Calculated properties

* L10 NiFe (space group P4/mmm), +2.25% uniaxial strain along [110], other dimensions held: DFT (PBEsol) average distance from each atom to its closest neighbor 2.483 Å, minimum first-shell distance around Fe 2.483 Å, largest Fe–ligand distance in the first coordination shell 2.511 Å
* monoclinic Sn<sub>6</sub>S<sub>2</sub>PoTe<sub>3</sub> (space group C2/m, #12), +0.75% uniaxial strain along [010]: r2SCAN meta-GGA atomic volume 30.4 A^3/atom
* orthorhombic Lu<sub>3</sub>Pb<sub>7</sub> (space group Cmmm, #65): DFT (PBEsol) E<sub>form</sub> -0.27 eV atom⁻¹
* cubic VFe<sub>3</sub> (space group Pm-3m, #221): MACE-MPA-0 (machine-learned potential) atomic volume 11.1 A^3/atom
* hexagonal CrSi<sub>2</sub>, -1% uniaxial strain along [11-20]: HSE06 hybrid DFT unit-cell parameter c 6.290 Å, ρ 5.280 g/cm^3, average distance from each atom to its closest neighbor 2.438 Å, minimum first-shell distance around Si 2.436 Å, largest Si–ligand distance in the first coordination shell 2.522 Å, avg. transverse strain ε<sub>T</sub> 0.174 %; vs expt.: unstrained CrSi2 (C40 type, P6222): c = 6.363 Å (298 K); unstrained CrSi2 (C40, P6222): density 4910 kg/m³, or 4.91 g/cm³
* FeZn13 (space group C2/m), -1.2% biaxial strain in the (001) plane: r2SCAN meta-GGA DOS within ~0.4 eV of E<sub>F</sub> 0.272 states/eV per atom, avg. in-plane stress (+ = tension) -2.383 GPa
* ZrNb3O6 (space group R-3): HSE06 hybrid DFT calculated minimum direct energy gap 2.243 eV
* Zr4Ti4Ag3Hg (space group I4mm): AM05 DOS within ~0.4 eV of E<sub>F</sub> 0.922 states/eV per atom
* cubic Ga<sub>4</sub>As<sub>3</sub>Bi (space group P-43m, #215): DFT-LDA K<sub>0</sub> 66 GPa
* TiRuAl2 (space group F-43m): MVS (remark: doubtful) electron effective mass 0.91 m_0
* monoclinic HfZrSn<sub>2</sub>S<sub>8</sub> (space group C2/m, #12), +1.2% biaxial strain in the (001) plane: r2SCAN meta-GGA electron effective mass 0.24 m_0
* hexagonal VTe<sub>2</sub> (space group P6<sub>3</sub>mc, #186), +2.25% biaxial strain in the (0001) plane: rev-vdW-DF2 atomic volume 25.5 A^3/atom; vs expt.: unstrained VTe2 (C2/m): volume 24.47 Å³/atom (diffraction)
* trigonal BiSF (space group P3m1, #156): rev-vdW-DF2 atomic volume 20.4 A^3/atom
* tetragonal WIrNi<sub>2</sub>Ge<sub>2</sub> (space group P4mm, #99): optPBE-vdW (remark: doubtful: it includes the strain energy of another functional's geometry) E<sub>form</sub> 0.04 eV atom⁻¹
* monoclinic C<sub>7</sub>H<sub>8</sub>O (space group P2<sub>1</sub>, #4): rVV10 harmonic average of the effective mass of holes over crystal directions 2.256 m_0
* tetragonal Sc<sub>4</sub>Fe<sub>2</sub>O (space group I4/mmm, #139): DFT (PBEsol) magnetic moment per atom 0.22 μB/atom
* Rb2LiInH6 (space group Fm-3m): DFT (PBEsol) atomic volume 13.9 A^3/atom
* CdNi2Br6 (space group P-31m): optB88-vdW+U (remark: doubtful) electron effective mass 2.08 m_0
* L12 PdCu3 (space group Pm-3m): DFT (PBEsol) E<sub>form</sub> -0.10 eV atom⁻¹
* monoclinic Sc<sub>4</sub>SnAsTe<sub>2</sub> (space group P2/m, #10): r2SCAN+D3(BJ)-ATM+SOC (remark: doubtful: it includes the strain energy of another functional's geometry) E<sub>form</sub> -1.29 eV atom⁻¹
* trigonal Cd<sub>2</sub>Al<sub>3</sub> (space group P-3m1, #164): DFT (PBEsol) atomic volume 20.8 A^3/atom
* Ce2Pt4ZnSn3 (space group P-4m2): PET-OMat-S (machine-learned potential) atomic volume 22.1 A^3/atom
* YHf3N4 (space group P63/mmc): HSE06 hybrid DFT lowest optical phonon frequency at Γ (imaginary shown as negative) 51.24 cm^-1
* GdCuF6 (space group R-3m): MS-PBEl calculated band gap E<sub>g</sub> 1.18 eV